Computed values

crystal & symmetry & functional & result & observed \\
\hline
BaLiAsP6 & R3 & r2SCAN meta-GGA & formation enthalpy -0.42 eV atom⁻¹ & - \\
rhombohedral NaAsF6 & R-3 & the RPA on formation and cohesion (on PBEsol's orbitals) & RPA cohesive energy 3.43 eV atom⁻¹ & - \\
U4CeN5 & R-3m & r2SCAN meta-GGA & theoretical bandgap 0.00 eV & - \\
CsCl-type OsSi & - & r2SCAN meta-GGA & shear modulus 142 GPa; elastic modulus 372 GPa & - \\
Mo2CsI2Br5 & I41/amd & r2SCAN+U+rVV10 & largest local moment 2.37 μ_B; magnetic polarization J 0.00 T; energy of the lowest non-ferromagnetic order relative to the ferromagnetic state -17.7 meV per magnetic atom & - \\
HgPb2Cl6 & P-1 & r2SCAN+rVV10 & theoretical dE_g/d ln V 1.79 eV; bandgap shift per unit pressure -103.6 meV per GPa; theoretical volume deformation potential of the minimum direct band gap 4.04 eV & - \\
YKCs2Cl6 & Fm-3m & r2SCAN meta-GGA & theoretical bandgap 5.77 eV & - \\
RuCoCeAs2 & Cmme & HSE06 hybrid DFT & theoretical bandgap 0.00 eV & - \\
Sc2Mg5Pt5Sn3 & C2 & DFT (PBE) & net magnetic moment μ 0.00 μB per atom & - \\
Be2H7P3O7 & P1 & DFT (PBE) & net magnetic moment μ 0.00 μB per atom & - \\
AgKO & I4/mmm & DFT (PBE) & volume 23.1 Å^3/atom & volume = 22.40 Å³/atom (diffraction) \\
VMnF4 & P2 & r2SCAN+U & volume 12.6 Å^3/atom & - \\
Lu3Ni3Al3H2 & P-62m & r2SCAN meta-GGA & volume 14.2 Å^3/atom & - \\
Os2LiRbO6 & P63/mmc & r2SCAN meta-GGA & mass per unit volume 7.09 g/cm^3; cohesive energy of the solid 5.00 eV atom⁻¹ & - \\
NiVB & Cmcm & r2SCAN meta-GGA & shear modulus 163 GPa; elastic modulus 405 GPa & - \\
cotunnite-type CaH2 & Pnma & DFT (PBE) & mass per unit volume 1.96 g/cm^3; formation energy with respect to competing phases -564 meV atom⁻¹; cohesive energy of the solid 2.71 eV atom⁻¹ & density = 1.9 g/cm³ (298 K), cohesive energy = 2.75 eV per atom \\